AgPbLaTeO6 (F-43m); MACE-MPA-0 (machine-learned potential) (remark: without LO-TO splitting); highest zone-center phonon: 665 cm-1
hcp Ta (P63/mmc); r²SCAN (remark: without LO-TO splitting); highest zone-center phonon: 192 cm-1
trigonal Te (P3221), -0.8% uniaxial strain along [1-100]; revPBE (remark: doubtful: the differences between the cells may be largely numerical noise or rounding; without LO-TO splitting); highest zone-center phonon: 138 cm-1 [experiment: unstrained Te (P3221): highest zone-centre phonon = 141 cm⁻¹ (Raman at room temperature)]
anatase-type SnO2 (I4_1/amd), -1.2% biaxial strain parallel to (001); revPBE+D3(BJ) (remark: without LO-TO splitting); highest zone-center phonon: 744 cm-1 [experiment: unstrained SnO2 (rutile, P42/mnm): highest zone-centre phonon = 779.5 cm⁻¹ (powder, 80 K, Raman spectroscopy)]
cubic perovskite LaAlO3, +0.8% biaxial strain parallel to (001); PBEsol (remark: without LO-TO splitting); highest zone-center phonon: 697 cm-1
NbSe2, sheet, -0.75% biaxial strain in its plane; LDA (remark: without LO-TO splitting); highest zone-center phonon: 303 cm-1
AlNO4 (P3_221); PBEsol (remark: without LO-TO splitting); highest zone-center phonon: 1047 cm-1
ordered InTe0.5Se0.5 (P3m1); rev-vdW-DF2 (remark: without LO-TO splitting); highest zone-center phonon: 203 cm-1